First-principles data

When intermetallic Mn3Ga (space group Pm-3n) is calculated with WC (remark: not the ground state; doubtful: it includes the strain energy of another functional's geometry), the ΔEf is 0.00 eV/atom. When the zirconium titanium palladium silicide Zr2TiPdSi4 (space group Pm) (+1.5% axial strain in the [001] direction) is calculated with MACE-MPA-0 (machine-learned potential), the strain energy per atom is 1.044 meV atom⁻¹ and the tension-positive uniaxial stress is 1.388 GPa. We ran PBE on intermetallic Cu3Ag3Sn2 (space group P4mm) (-1.5% (001) biaxial strain) and found that its cell volume per atom is 17.3 Å3/atom. We ran B3LYP on TiSiO4 (space group P-6m2) (-0.5% uniaxial strain along [11-20]) and found that its theoretical VBM–CBM gap is 5.69 eV. When the platinum indium antimonide Pt8In2Sb (space group P4/mmm) is calculated with PET-OMAD-S (machine-learned potential), the cell volume per atom is 16.8 Å3/atom. We ran PBE on the scandium indium nitride ScInN2 (space group R-3m) (at 6 GPa) and found that its lowest zone-center optical phonon frequency (negative if imaginary) is 136.8 1/cm. We ran LDA on the indium lithium oxide InLiO (space group P4/mmm) (+1.6% (110) biaxial strain) (remark: without LO-TO splitting) and found that its highest phonon wavenumber at q = 0 (without LO–TO splitting) is 375 1/cm. We ran RPBE on the palladium nickel silicide PdNi7Si8 (space group Cm) ((001) in-plane biaxial strain of -3%, no out-of-plane cell relaxation) and found that its N(E) within ~0.4 eV of EF is 0.273 states/eV per atom. When intermetallic AuZn3 (space group R-3m) is calculated with PBEsol, the N(E) within ~0.2 eV of EF is 0.275 states/eV per atom. When the cesium lithium scandium chloride Cs2LiScCl6 (space group R-3m) is calculated with PBE, the theoretical lowest direct band-gap energy E_dir is 3.924 eV. We ran PBE on SbInNi2O6 (space group R3) (+1% (0001) biaxial strain) and found that its maximum local spin moment is 1.447 Bohr magnetons. Experiment gives unstrained SbInNi2O6 (trigonal corundum-related Ni3TeO6 type, R3) an ordered moment of 1.89 μB (for Ni, 1.7 K, neutron powder diffraction). We ran PBE on Ga3P2As (space group C2221) and found that its theoretical VBM–CBM gap is 1.09 eV. We ran SevenNet-l3i5 (machine-learned potential) on the magnesium cadmium zinc telluride MgCdZn2Te4 (space group P3m1) and found that its bulk modulus B is 38 GPa. When Cu2InAlS4 (space group I-4) is calculated with BLYP+D3, the ΔEf is -0.97 eV/atom. We ran r²SCAN on Pd2Cu2InSnBi2 (space group P3m1) (+1.12% [1-100]/[0001] shear strain) and found that its N(E) within ~0.2 eV of EF is 0.342 states/eV per atom, its strain energy per atom is 0.367 meV atom⁻¹ and its shear component of the stress tensor is 0.526 GPa. We ran MEAM (force field) on hcp Ca (relaxed from hcp) and found that its cell volume per atom is 43.5 Å3/atom. Measurements on Ca (Fm-3m) find a volume of 43.34 Å³/atom (diffraction).